Calculated properties

Ni3Co (space group P63/mmc), +1.2% isotropic strain within the (0001) plane | HSE06 hybrid DFT | average DOS within approximately ±0.2 eV of the Fermi level 0.402 states/eV per atom | spin polarization P close to the Fermi level -49.67 % | largest local magnetic moment (spin contribution) 2.317 Bohr magnetons; vs measured: unstrained Ni3Co (alloy, Fm-3m): ordered moment 1.9 μB (for Co, neutron diffuse scattering)
Ba2IrO4 (space group I4/mmm), +2% isotropic strain within the (001) plane | DFT-LDA | average DOS within approximately ±0.2 eV of the Fermi level 0.613 states/eV per atom
Ta3NbW2C3 (space group P3m1) | r2SCAN meta-GGA | average DOS within approximately ±0.2 eV of the Fermi level 0.333 states/eV per atom | G_Hill 154.9 GPa | Young's modulus (Voigt–Reuss–Hill average) 392.9 GPa | elastic stiffness c11 509.4 GPa | elastic stiffness c12 152.3 GPa | elastic stiffness c13 174.0 GPa
Sn3S3Se2Te (space group P3m1), -0.8% biaxial strain in the (0001) plane | r2SCAN+rVV10 (remark: doubtful: the average over energy may be far from the value at the Fermi level itself, and can even change the other way) | average DOS within approximately ±0.2 eV of the Fermi level 0.137 states/eV per atom
Au8Ag (space group I4/mmm) | DFT (PBEsol) | average DOS within approximately ±0.2 eV of the Fermi level 0.270 states/eV per atom
SrNiGa3 (space group I4mm) | WC | average DOS within approximately ±0.2 eV of the Fermi level 0.510 states/eV per atom
VFe3 (space group I4/mmm) | DFT (PBEsol) (remark: doubtful) | average DOS within approximately ±0.2 eV of the Fermi level 0.837 states/eV per atom | average Fermi velocity 3.442 10⁵ m/s | spin polarization P close to the Fermi level -44.07 % | largest local magnetic moment (spin contribution) 2.163 Bohr magnetons
Cu4Si (space group I4/m) | rVV10 | average DOS within approximately ±0.2 eV of the Fermi level 0.256 states/eV per atom
NiAl2B2 (space group P4/mbm) | DFT (PBEsol) | average DOS within approximately ±0.2 eV of the Fermi level 0.297 states/eV per atom | G_Hill 108.6 GPa | Young's modulus (Voigt–Reuss–Hill average) 273.9 GPa | elastic stiffness c11 397.5 GPa | elastic stiffness c12 79.02 GPa | elastic stiffness c13 106.8 GPa
Hf2ZrCo (space group Cmc21), -2.4% uniaxial strain along [100], other dimensions held | HISS | average DOS within approximately ±0.2 eV of the Fermi level 0.709 states/eV per atom | strain energy Es 9.372 meV atom⁻¹ | uniaxial stress σ (positive in tension) -6.507 GPa
BaLa2O2 (space group I4/mmm) | r2SCAN meta-GGA (remark: doubtful: the average over energy may be far from the value at the Fermi level itself, and can even change the other way) | average DOS within approximately ±0.2 eV of the Fermi level 0.873 states/eV per atom
BaSnBi2 (space group Cmcm), +3% biaxial strain in the (100) plane, other dimensions held | DFT (PBEsol) | average DOS within approximately ±0.2 eV of the Fermi level 0.472 states/eV per atom | strain energy Es 14.63 meV atom⁻¹ | average in-plane stress (σxx + σyy)/2 (tensile > 0) 2.300 GPa
Ti3Co2PtSi3 (space group Cm), +3% [001] uniaxial strain | DFT (PBEsol) | average DOS within approximately ±0.2 eV of the Fermi level 0.711 states/eV per atom | strain energy Es 6.379 meV atom⁻¹ | uniaxial stress σ (positive in tension) 4.820 GPa
D022 vanadium trialuminide (space group I4/mmm), +1% isotropic strain within the (110) plane | DFT-LDA | average DOS within approximately ±0.2 eV of the Fermi level 0.255 states/eV per atom | average Fermi velocity 2.010 10⁵ m/s | strain energy Es 2.896 meV atom⁻¹ | average in-plane stress (σxx + σyy)/2 (tensile > 0) 3.303 GPa
RhAlCu2 (space group Pmm2), -3% biaxial strain in the (001) plane, other dimensions held | r2SCAN meta-GGA | average DOS within approximately ±0.2 eV of the Fermi level 0.365 states/eV per atom | strain energy Es 31.25 meV atom⁻¹ | average in-plane stress (σxx + σyy)/2 (tensile > 0) -13.99 GPa
TiWMoCo (space group Imm2), -0.5% [010] uniaxial strain | r2SCAN meta-GGA | average DOS within approximately ±0.2 eV of the Fermi level 0.717 states/eV per atom | average Fermi velocity 4.177 10⁵ m/s | spin polarization P close to the Fermi level 21.81 % | largest local magnetic moment (spin contribution) 1.508 Bohr magnetons
AgCu2Bi4 (space group R-3m), at 1.5 GPa | r2SCAN+SOC | average DOS within approximately ±0.2 eV of the Fermi level 0.437 states/eV per atom
PtIn3 (space group I4/mmm) | r2SCAN+SOC | average DOS within approximately ±0.2 eV of the Fermi level 0.424 states/eV per atom | average Fermi velocity 9.026 10⁵ m/s
NiAs-type aluminium arsenide, -1% [0001] uniaxial strain | HSEsol+SOC | average DOS within approximately ±0.2 eV of the Fermi level 0.126 states/eV per atom | strain energy Es 0.551 meV atom⁻¹ | uniaxial stress σ (positive in tension) -1.282 GPa
FeCo4Cu3 (space group Pmmm), under biaxial strain of +3% in the (100) plane, other dimensions fixed | DFT (PBEsol) | average DOS within approximately ±0.2 eV of the Fermi level 1.028 states/eV per atom | spin polarization P close to the Fermi level -66.68 % | largest local magnetic moment (spin contribution) 2.678 Bohr magnetons | strain energy Es 23.52 meV atom⁻¹ | average in-plane stress (σxx + σyy)/2 (tensile > 0) 10.70 GPa
Ge2TeSe6 (space group C2/m) | OFR2 | average DOS within approximately ±0.2 eV of the Fermi level 0.154 states/eV per atom
YRu2Cd3 (space group P6/mmm), at 10 gigapascals | SG4 | average DOS within approximately ±0.2 eV of the Fermi level 0.907 states/eV per atom
LuCuO3 (space group Pm-3m), at the lattice parameters of LaCuO3 | LDA (VWN) | average DOS within approximately ±0.2 eV of the Fermi level 0.221 states/eV per atom
Ca2Ni3As (space group R-3m) | r2SCAN+rVV10 | average DOS within approximately ±0.2 eV of the Fermi level 0.540 states/eV per atom
TiAg (space group Pm-3m) | SCAN | average DOS within approximately ±0.2 eV of the Fermi level 0.681 states/eV per atom | average Fermi velocity 3.974 10⁵ m/s | spin polarization P close to the Fermi level 4.42 % | largest local magnetic moment (spin contribution) 0.785 Bohr magnetons
ZnZrPd2 (space group P63/mmc) | r2SCAN meta-GGA | average DOS within approximately ±0.2 eV of the Fermi level 0.507 states/eV per atom | G_Hill 44.85 GPa | Young's modulus (Voigt–Reuss–Hill average) 122.6 GPa | elastic stiffness c11 219.9 GPa | elastic stiffness c12 131.5 GPa | elastic stiffness c13 108.6 GPa
Nb3Mo2Ru5 (space group P4/mmm) | OFR2 | average DOS within approximately ±0.2 eV of the Fermi level 1.113 states/eV per atom
Au4Ge (space group P4/nbm) | rMS-RPBEl | average DOS within approximately ±0.2 eV of the Fermi level 0.229 states/eV per atom
In3Al2N4As (space group Imm2) | r2SCAN meta-GGA | average DOS within approximately ±0.2 eV of the Fermi level 0.081 states/eV per atom
Nb2ReS3Se3 (space group Cm) | r2SCAN+SOC | average DOS within approximately ±0.2 eV of the Fermi level 0.369 states/eV per atom
PtPd5As (space group P4/mmm), +1.5% isotropic strain within the (001) plane | TM | average DOS within approximately ±0.2 eV of the Fermi level 0.673 states/eV per atom | strain energy Es 4.613 meV atom⁻¹ | average in-plane stress (σxx + σyy)/2 (tensile > 0) 3.215 GPa
YCuGa (space group C2/m), on the lattice of YAgGa | DFT (PBEsol) | average DOS within approximately ±0.2 eV of the Fermi level 0.554 states/eV per atom | G_Hill 36.48 GPa | Young's modulus (Voigt–Reuss–Hill average) 89.35 GPa | ν_VRH 0.225 | vL (polycrystal) 4.126 km/s | isotropic aggregate VS 2.458 km/s